DFT results

Calculations on SrLaO4 (space group Cm) ((100) plane strained biaxially by +0.75%) with GGA-PBEsol yield a lowest optical phonon at the zone centre (negative if imaginary) of 99.52 cm⁻¹.

With mBEEF, we obtain for A-type Y2O3 (space group P-3m1) ((0001) plane strained biaxially by +2.4%) a theoretical band gap of 4.71 eV. In experiments on unstrained Y2O3 (cubic, Ia-3), the band gap is 5.6 eV.

With r2SCAN+D3(BJ), we obtain for 2H-WSe2 a lowest optical phonon at the zone centre (negative if imaginary) of 22.65 cm⁻¹, a mean lattice thermal conductivity at 300 K of 39.79 W/(m K), a lattice thermal conductivity across the c axis at 300 K of 58.41 W/(m K), a lattice thermal conductivity along the c axis at 300 K of 2.552 W/(m K) and a mean lattice thermal conductivity at 300 K with a single isotope of each element of 42.91 W/(m K). As measured, it has a thermal conductivity of 2 W/(m K) (along c, bulk), a thermal conductivity of 40 W/(m K) (in the basal plane, 295 K, time-domain thermoreflectance) and a thermal conductivity of 2.45 W/(m K) (along c, 295 K, time-domain thermoreflectance).

With LDA (VWN), we obtain for YCu5Te (space group P4/mmm) a theoretical band gap of 0.00 eV.

With HSE, we obtain for VGe2 (space group I4/mmm) ([001]–[110] shear strain: +1.8%) (remark: without LO-TO splitting) a highest zone-center phonon of 258 cm-1.

With r²SCAN, we obtain for ordered In0.2Al0.8Sb (space group I-4m2) ((001) plane strained biaxially by -0.8%) (remark: without LO-TO splitting) a highest zone-center phonon of 339 cm-1.

Calculations on InB4P5 (space group Imm2) with r2SCAN+SOC yield a density of states within about 0.2 eV of the Fermi level of 0.037 states/eV per atom.

Calculations on SrSn2Br5Cl (space group Cm) (at the lattice parameters of SrPb2Br5Cl) with GGA-PBEsol (remark: without LO-TO splitting) yield a highest zone-center phonon of 177 cm-1.

Calculations on In4AlGaP4Sb2 (space group P1) (at the lattice parameters of In4AlGaAs4Sb2) with MACE-MPA-0 (machine-learned potential) (remark: without LO-TO splitting) yield a highest zone-center phonon of 352 cm-1.

Calculations on Cu2ScGaSe4 (space group I-42m) with HSE yield a formation energy of -0.90 eV/atom.

Calculations on LaSeO3F (space group P-1) (-3% uniaxial strain along [001]) with evGW0@r2SCAN yield a theoretical band gap of 7.88 eV.

With SevenNet-0 (machine-learned potential), we obtain for Zr4B2SbS (space group P-6m2) an elastic constant C44 of 57.37 GPa, a Poisson's ratio (Hill average) of 0.335, a longitudinal speed of sound in a polycrystal of 5.425 km/s, a transverse speed of sound in a polycrystal of 2.701 km/s and an elastic Debye temperature of 346.6 K.

With r²SCAN, we obtain for YPd2Al (space group P63/mmc) a lattice constant a of 4.348 Å, a lattice constant c of 9.142 Å, a density of 7.293 g/cm³, a mean distance to the nearest neighbour of 2.698 Å, a shortest distance from Al to its first shell of neighbours of 2.609 Å and a longest distance from Al to its first shell of neighbours of 2.609 Å. Experimentally, YPd2Al (P63/mmc) has a = 4.339, c = 9.105 Å (single crystal, single-crystal X-ray diffraction).

Calculations on RhAl4 (space group R-3m) with HSE yield a lowest optical phonon at the zone centre (negative if imaginary) of 95.76 cm⁻¹.

With HSE, we obtain for MgGeSe2 (space group P63mc) (at the lattice parameters of MgGeS2) a theoretical band gap of 1.50 eV.

With rVV10+U, we obtain for BeCd2ZnTe4 (space group R3m) an electron effective mass of 0.09 m_e.

Calculations on Ti3TaGe2 (space group P-3m1) with r²SCAN yield a resistivity at 300 K of 47.8 μΩ cm.

Calculations on RbScC2O6 (space group R-3) with LDA (remark: doubtful) yield a hole mass (harmonic mean over directions) of 2.578 m_e.

With r²SCAN, we obtain for InBPSb (space group R3m) an electron effective mass of 0.32 m_e.

Calculations on Pt3Tl (space group Pm-3m) with PET-OMAD-S (machine-learned potential) yield a volume of 16.4 Å³/atom.

Calculations on RuCu4Al3 (space group P3m1) with HSE yield a theoretical band gap of 0.00 eV.

Calculations on LaSbO4 (space group C2/c) with GGA-PBEsol yield a volume of 14.1 Å³/atom.

With r²SCAN, we obtain for Zr2ZnAl (space group I4/mmm) a density of states within about 0.2 eV of the Fermi level of 0.723 states/eV per atom, a mean Fermi velocity of 3.975 10⁵ m/s, a Drude plasma energy (mean over directions) of 4.083 eV, a Drude plasma energy (in the basal plane) of 4.683 eV, a resistivity times mean free path, ρλ (mean over directions) of 12.26 10⁻¹⁶ Ω m² and a resistivity times mean free path, ρλ (in the basal plane) of 9.573 10⁻¹⁶ Ω m².

With PET-MAD-S 1.6+D3(BJ) (machine-learned potential), we obtain for GaRhF6 (space group R-3) (remark: without LO-TO splitting) a highest zone-center phonon of 625 cm-1.